Within SevenNet-l3i5 (machine-learned potential), InGa2AlO6 (R3) (remark: without LO-TO splitting) is found to have a maximum zone-center phonon frequency (no LO-TO splitting) of 647 cm⁻¹.
Within MACE-MPA-0 (machine-learned potential), SrLuGaO4 (I4mm, No. 107) (remark: without LO-TO splitting) is found to have a maximum zone-center phonon frequency (no LO-TO splitting) of 708 cm⁻¹.
Zn2SeTe (R-3m, No. 166) was studied in MACE-MPA-0 (machine-learned potential) (remark: without LO-TO splitting), where its maximum zone-center phonon frequency (no LO-TO splitting) equals 152 cm⁻¹.
SnSiO4 (F-43m, No. 216) was studied in SevenNet-0 (machine-learned potential) (remark: without LO-TO splitting), where its maximum zone-center phonon frequency (no LO-TO splitting) equals 1045 cm⁻¹.
Within PET-MAD-S 1.6 (machine-learned potential), zircon-type HfSiO4 (uniaxially strained by +1.2% along [100]) (remark: without LO-TO splitting) is found to have a maximum zone-center phonon frequency (no LO-TO splitting) of 993 cm⁻¹. Experimentally, unstrained HfSiO4 (I41/amd) has a highest zone-centre phonon of 1022 cm⁻¹ (powder, Raman spectroscopy).
Within AM05, Ir3Pb (Pm-3m, No. 221) (remark: without LO-TO splitting) is found to have a maximum zone-center phonon frequency (no LO-TO splitting) of 173 cm⁻¹.
rock-salt TiC (Fm-3m, No. 225) ((001) in-plane biaxial strain of +0.75%) was studied in DFT-PBE (remark: without LO-TO splitting), where its maximum zone-center phonon frequency (no LO-TO splitting) equals 519 cm⁻¹.
Within GFN1-xTB (tight binding), Ga2PAs (P3m1) (remark: without LO-TO splitting) is found to have a maximum zone-center phonon frequency (no LO-TO splitting) of 301 cm⁻¹.
LiCuAl2 (Fm-3m, No. 225) was studied in DFT-r2SCAN (remark: without LO-TO splitting), where its maximum zone-center phonon frequency (no LO-TO splitting) equals 446 cm⁻¹.
TiNbCN (P4/mmm) (on the lattice of HfNbCN) was studied in PET-MAD-S 1.6 (machine-learned potential) (remark: without LO-TO splitting), where its maximum zone-center phonon frequency (no LO-TO splitting) equals 484 cm⁻¹.
Within PET-OMAD-S+D3(BJ) (machine-learned potential), trigonal Se (uniaxially strained by -1.5% along [1-100]) (remark: without LO-TO splitting) is found to have a maximum zone-center phonon frequency (no LO-TO splitting) of 259 cm⁻¹. As measured, unstrained Se (P3221) has a highest zone-centre phonon of 237 cm⁻¹ (Raman-active A1 mode).
BAs (P63/mmc) (+1% biaxial strain in the (0001) plane) was studied in GFN1-xTB (tight binding) (remark: without LO-TO splitting), where its maximum zone-center phonon frequency (no LO-TO splitting) equals 803 cm⁻¹. In the lab, unstrained BAs (zinc blende, F-43m) shows a highest zone-centre phonon of 698 cm⁻¹ (single crystal, 294 K, Raman spectroscopy).
Within MACE-MPA-0 (machine-learned potential), HfTi2VO8 (Imm2, No. 44) (remark: without LO-TO splitting) is found to have a maximum zone-center phonon frequency (no LO-TO splitting) of 754 cm⁻¹.
Within SevenNet-l3i5 (machine-learned potential), Au3NiCu4Sn4 (Amm2, No. 38) (remark: without LO-TO splitting) is found to have a maximum zone-center phonon frequency (no LO-TO splitting) of 204 cm⁻¹.
Within rev-vdW-DF2, Si3H (P-3m1) (+2% biaxial strain in the (0001) plane) (remark: without LO-TO splitting) is found to have a maximum zone-center phonon frequency (no LO-TO splitting) of 2108 cm⁻¹.
An ultrathin sheet of SnPtSe4 (both in-plane lattice constants changed by +2%) was studied in DFT (LDA) (remark: without LO-TO splitting), where its maximum zone-center phonon frequency (no LO-TO splitting) equals 235 cm⁻¹.